- Mg2N3P in Cmc21, gallium at the phosphorus position, 1 out of 6: HISS calculated widest gap near the Fermi level 3.252 eV, net spin moment of the cell 2 μB, largest spin moment on one atom 0.630 μB; vs measured: undoped Mg2N3P (Cmc21): band gap 5.0 eV (powder, diffuse reflectance)
- Rh2PtIn intermetallic in P4/mmm, zinc at the indium position, 1 out of 8: DFT-PBEsol density of states within about 0.4 eV of the Fermi level 0.924 states/eV per atom
- rhodium palladium silicide (Rh2PdSi2) in P4/mbm, (100) slab, 13.8 Å thick layer: HISS work function 4.7 eV
- AsBi3O4Se3 in Amm2: PBEsol+D3(BJ) (remark: doubtful: it includes the strain energy of another functional's geometry) energy of mixing from Bi4Se3O4 and As4Se3O4 in the Amm2 structure 1.480 meV/atom